Computed values

Calculations on MgZnO2 (space group Cm) (at 12 GPa) with PBE0 yield a calculated minimum direct energy gap of 4.651 eV. When MgZnO2 (alloy, P63mc) is measured, the band gap is 4.5 eV (film).

With PBE, we obtain for WMoO6 (space group P4mm, no. 99) (+2.4% biaxial strain in the (001) plane, other dimensions held) (remark: doubtful: the gap is so narrow that the bands may be crossed or inverted) a calculated minimum direct energy gap of 0.148 eV.

Calculations on beta-NaFeO2-type MgSiN2 (+0.8% biaxial strain in the (001) plane) with PBEsol+D3 yield a calculated minimum direct energy gap of 4.316 eV. When MgSiN2 (Pna21) is measured, the smallest direct gap is 6.35 eV (film, optical transmittance).

With PBE+D3(BJ), we obtain for In2S3 (space group R-3m, no. 166) (+2% uniaxial strain along [1-100], other dimensions held) a calculated minimum direct energy gap of 0.998 eV. When unstrained In2S3 (β, I41/amd) is measured, the smallest direct gap is 2.03 eV (300 K, optical).

With GW (G₀W₀@PBEsol), we obtain for cubic KNbO3 a calculated minimum direct energy gap of 3.294 eV.

With HSE06@PBE, we obtain for rutile-type MgF2 a calculated minimum direct energy gap of 9.106 eV. Experimentally, it has an optical gap of 11.8 eV (single crystal).

With HSE06@PBE, we obtain for AlGa5P6 (space group Cm, no. 8) (+1% biaxial strain in the (100) plane) a calculated minimum direct energy gap of 2.310 eV.

Calculations on MgI2O6 (space group P3, no. 143) (-0.8% biaxial strain in the (0001) plane) with PBE+D3(BJ) yield a calculated minimum direct energy gap of 3.430 eV.

With HSE06, we obtain for xenotime YPO4 (space group I41/amd, no. 141) a calculated minimum direct energy gap of 8.056 eV. When it is measured, the optical gap is 8.55 eV (powder, 7 K, exciton peak in VUV luminescence excitation spectrum).

With HSE06@PBE, we obtain for α-quartz SiO2 (+2.4% uniaxial strain along [0001], other dimensions held) a calculated minimum direct energy gap of 7.895 eV. In experiments on unstrained SiO2 (P42/mnm), the optical gap is 8.75 eV (single crystal, 290 K, optical absorption threshold).

With rSCAN, we obtain for Ga3AlP4 (space group P3m1, no. 156) a calculated minimum direct energy gap of 1.886 eV.

Calculations on cubic PbHfO3 (space group Pm-3m) with r²SCAN (remark: doubtful) yield a calculated minimum direct energy gap of 2.940 eV. Measurements on PbHfO3 (perovskite, Pbam) find a band gap of 3.4 eV (optical measurement).

With rev-vdW-DF2, we obtain for β-SnSe (+1% biaxial strain in the (010) plane) a calculated minimum direct energy gap of 0.362 eV. In experiments on unstrained SnSe (orthorhombic layered Pmcn, Pnma), the smallest direct gap is 1.05 eV (300 K, polarised white-light reflection/transmission).

With LDA, we obtain for an ultrathin sheet of MoSeTe a calculated minimum direct energy gap of 1.450 eV.

Calculations on CdZnSSe (space group Pmm2, no. 25) (-1.6% uniaxial strain along [001]) with r2SCANh yield a calculated minimum direct energy gap of 1.997 eV. Experimentally, Cd0.5Zn0.5S0.5Se0.5 (wurtzite, P63mc) has a band gap of 2.45 eV (film, 300 K, optical transmission).

With HSEsol, we obtain for BaPbTiSnO6 (space group F-43m, no. 216) (+1.2% uniaxial strain along [001]) a calculated minimum direct energy gap of 4.189 eV.

With GW (G₀W₀@PBE), we obtain for cubic CsGeI3 (space group Pm-3m, no. 221) a calculated minimum direct energy gap of 0.959 eV. In experiments on CsGeI3 (R3m), the band gap is 1.6 eV.

With PBE0, we obtain for CuAgCl2 (space group P-4m2, no. 115) (at 1 GPa) a calculated minimum direct energy gap of 2.779 eV.

Calculations on Ca2PbO4 (space group Pbam) with HSE06@PBE yield a calculated minimum direct energy gap of 2.992 eV.

With LDA, we obtain for B4N3P (space group P-6m2, no. 187) a calculated minimum direct energy gap of 0.349 eV.

With PBE, we obtain for Cs2PtSi2 (space group P-3m1, no. 164) a calculated minimum direct energy gap of 0.404 eV.

With HSEsol, we obtain for TiGeO4 (space group Cmmm, no. 65) (on the lattice of SiGeO4) a calculated minimum direct energy gap of 3.171 eV.

Calculations on Ba3In2O6 (space group I4/mmm, no. 139) with HSEsol yield a calculated minimum direct energy gap of 2.773 eV.

With PBE+D3(BJ), we obtain for BeGeS3 (space group R3m, no. 160) a calculated minimum direct energy gap of 1.134 eV.